With PW91, we obtain for N4NbZr3 in P4/mmm a density of states within about 0.2 eV of the Fermi level of 0.364 states/eV per atom. With LDA, we obtain for C49 TiSi2 in Cmcm a density of states within about 0.2 eV of the Fermi level of 0.258 states/eV per atom. With r2SCAN, we obtain for Cu3Sb in Fm-3m a density of states within about 0.2 eV of the Fermi level of 0.282 states/eV per atom and a mean Fermi velocity of 6.509 10⁵ m/s. Calculations on CuRuTa2 in I4/mmm with BLYP yield a density of states within about 0.2 eV of the Fermi level of 0.777 states/eV per atom and a mean Fermi velocity of 4.377 10⁵ m/s. Calculations on face-centered cubic iridium with PBE yield a density of states within about 0.2 eV of the Fermi level of 0.898 states/eV per atom, a mean Fermi velocity of 8.000 10⁵ m/s, a Drude plasma energy (mean over directions) of 10.73 eV and a resistivity times mean free path, ρλ (mean over directions) of 3.678 10⁻¹⁶ Ω m². Measurements on Ir (Fm-3m) find a product of resistivity and mean free path of 3.8 10⁻¹⁶ Ω m² (film, 295 K, by Fuchs' model, Fuchs-Sondheimer fit of resistivity against thickness). With PBEsol, we obtain for δ′-NbN in P63/mmc (+2% biaxial strain in the (0001) plane) a density of states within about 0.2 eV of the Fermi level of 0.238 states/eV per atom, a mean Fermi velocity of 4.776 10⁵ m/s, a Drude plasma energy (mean over directions) of 3.714 eV, a Drude plasma energy (in the basal plane) of 3.462 eV, a Drude plasma energy (along c) of 4.173 eV and a resistivity times mean free path, ρλ (mean over directions) of 18.46 10⁻¹⁶ Ω m². Experimentally, NbN (Fm-3m) has a plasma energy of 7.17 eV (film, 295 K, Drude-Lorentz fit to published optical spectra) and a plasma energy of 8.89 eV (film, Drude-Lorentz fit to a published dielectric function). Calculations on LuRh2 in Fd-3m (in the LuNi2 lattice) with LDA yield a density of states within about 0.2 eV of the Fermi level of 0.420 states/eV per atom. Calculations on AgTi2 in I4/mmm with LDA yield a density of states within about 0.2 eV of the Fermi level of 0.789 states/eV per atom and a mean Fermi velocity of 3.208 10⁵ m/s. With PBE, we obtain for NTaTi in P3m1 (in the TiWN lattice) a density of states within about 0.2 eV of the Fermi level of 0.256 states/eV per atom and a mean Fermi velocity of 4.025 10⁵ m/s. With LDA, we obtain for MoRu in P-6m2 a density of states within about 0.2 eV of the Fermi level of 0.886 states/eV per atom and a mean Fermi velocity of 5.216 10⁵ m/s. With LDA, we obtain for C40 VSi2 in P6222 a density of states within about 0.2 eV of the Fermi level of 0.574 states/eV per atom. With PBE, we obtain for L12 Rh3Ti a density of states within about 0.2 eV of the Fermi level of 0.918 states/eV per atom and a mean Fermi velocity of 4.023 10⁵ m/s. With PBEsol, we obtain for ZrNbN in P3m1 a density of states within about 0.2 eV of the Fermi level of 0.345 states/eV per atom, a mean Fermi velocity of 3.288 10⁵ m/s, a shear modulus (Hill average) of 98.04 GPa, a Young's modulus (Hill average) of 254.9 GPa, an elastic constant C11 of 378.9 GPa and an elastic constant C12 of 133.7 GPa. With r2SCAN, we obtain for NiAs-type SnCu in P63/mmc (+1.2% biaxial strain in the (0001) plane) a density of states within about 0.2 eV of the Fermi level of 0.300 states/eV per atom, a mean Fermi velocity of 11.74 10⁵ m/s, a Drude plasma energy (mean over directions) of 8.249 eV, a Drude plasma energy (in the basal plane) of 8.561 eV, a Drude plasma energy (along c) of 7.587 eV and a resistivity times mean free path, ρλ (mean over directions) of 9.184 10⁻¹⁶ Ω m². Calculations on L12 LuPt3 in Pm-3m with optB86b-vdW yield a density of states within about 0.2 eV of the Fermi level of 0.736 states/eV per atom. Calculations on B2 OsZr with PBE yield a density of states within about 0.2 eV of the Fermi level of 0.203 states/eV per atom, a mean Fermi velocity of 9.441 10⁵ m/s, a Drude plasma energy (mean over directions) of 5.200 eV and a resistivity times mean free path, ρλ (mean over directions) of 16.74 10⁻¹⁶ Ω m².